Calculated properties

compound & symmetry & system & measured & theory & V/N [Å³ per atom] \\
\hline
Ti3Co3IrAl & C2221 & - & - & HSE & 13.6 \\
hexagonal BaHSI & P6$_{3}$mc & - & - & MS-B86bl & 36.3 \\
Lu2CCl2 & R-3m & +1% uniaxial strain along [1-100] & - & r2SCAN+D3(BJ) & 20.2 \\
monoclinic Tl$_{2}$HgSnS$_{4}$ & C2 & - & - & HSE & 28.4 \\
cubic Ba$_{2}$ScVO$_{6}$ & Fm-3m & - & - & PBE+U & 13.4 \\
orthorhombic molybdenum diphosphide (MoP$_{2}$) & Cmc2$_{1}$ & 12 GPa & - & HSE & 13.6 \\
orthorhombic ordered ScTa$_{0.5}$Nb$_{0.5}$O$_{4}$ & Pnc2 & 16 GPa & - & MACE-MPA-0 (machine-learned potential) & 11.0 \\
D022 niobium trialuminide & - & -1% (110) biaxial strain & - & LDA & 15.1 \\
Ti3MoAl2 & P4/mmm & - & - & r2SCAN-L & 16.0 \\
tetragonal ordered Mg$_{0.25}$Cd$_{0.75}$Te & I-42m & +1.5% (110) biaxial strain & - & HSE & 35.5 \\
hexagonal LiNbS$_{2}$ & P-6m2 & - & LiNbS2 (P63/mmc): volume = 15.49 Å³/atom (diffraction) & r²SCAN & 16.3 \\
rhombohedral Ca$_{2}$IrBiO$_{6}$ & R-3 & - & - & GGA-PBEsol & 13.3 \\
rhombohedral ordered Sn$_{0.5}$Ge$_{0.5}$Se$_{0.5}$Te$_{0.5}$ & R3m & - & - & MACE-MPA-0 (machine-learned potential) & 28.6 \\
hexagonal V$_{4}$Ni$_{3}$ & P6/mmm & - & - & r²SCAN & 11.9 \\
orthorhombic YNiCu & Pmma & -1% (100) biaxial strain & - & GGA-PBEsol & 17.1 \\
orthorhombic GeSi$_{5}$ & C222 & -1.5% (001) biaxial strain & - & HSE & 20.1 \\
BaPbHfNbO6 & P4/nmm & - & - & r²SCAN & 13.9 \\
triclinic C$_{3}$H$_{6}$N$_{8}$ & P-1 & - & volume = 8.57 Å³/atom (150 K, diffraction) & PET-OMat-S+D3(BJ) (machine-learned potential) & 8.7 \\
HfAu8 & I4/mmm & - & - & GGA-PBEsol & 17.4 \\
monoclinic CoPtIr$_{2}$Ge$_{2}$Si$_{6}$ & Pm & -1% (001) biaxial strain & - & MACE-MPA-0 (machine-learned potential) & 15.6 \\
rhombohedral CoFe$_{3}$ & R-3m & - & - & GGA-PBEsol & 11.0 \\
tetragonal Nb$_{5}$CuAl$_{4}$ & P4/mmm & +1.6% (110) biaxial strain & - & r²SCAN & 16.4 \\
monoclinic AgAuN$_{2}$O$_{6}$ & P2 & 4 GPa & - & GGA-PBEsol & 12.0 \\
cubic neon (Ne) & Fm-3m & - & - & PET-MAD-S 1.6+D3(BJ) (machine-learned potential) & 16.9 \\
cubic Ti$_{6}$ZnGa & Pm-3 & - & - & SOGGA & 15.5 \\
monoclinic Mg$_{2}$CdI$_{6}$ & C2/m & - & - & HSE06+D3 & 36.2 \\
tetragonal Cu$_{2}$ZnVS$_{4}$ & I-4 & - & - & GGA-PBEsol & 17.9 \\
trigonal In$_{3}$AsSb$_{2}$ & P-3m1 & - & - & PET-OMAD-S (machine-learned potential) & 25.8 \\
Sc2CoAlGe & C2/m & - & - & GGA-PBEsol & 17.0 \\
TiTaCo2Al4 & Pmm2 & +1.5% biaxial strain in the (010) plane & - & GGA-PBEsol & 14.2 \\
orthorhombic ScAuSnS$_{4}$ & Imma & - & - & PET-OMat-S (machine-learned potential) & 22.5 \\
cubic gallium nitride & - & -0.8% axial strain in the [110] direction & unstrained GaN (P63mc): volume = 11.52 Å³/atom (diffraction) & Stillinger-Weber (force field) & 11.4 \\